First-principles data

optB86b-vdW predicts that MnPtGa in P6_3/mmc, No. 194 ((0001) plane strained biaxially by -2.4%) has a net magnetic moment μ of 1.1 Bohr magnetons per atom. Experimentally, unstrained MnPtGa (Ni2In type, P63/mmc) has a saturation moment per atom of 1.05 μB (powder, magnetometry).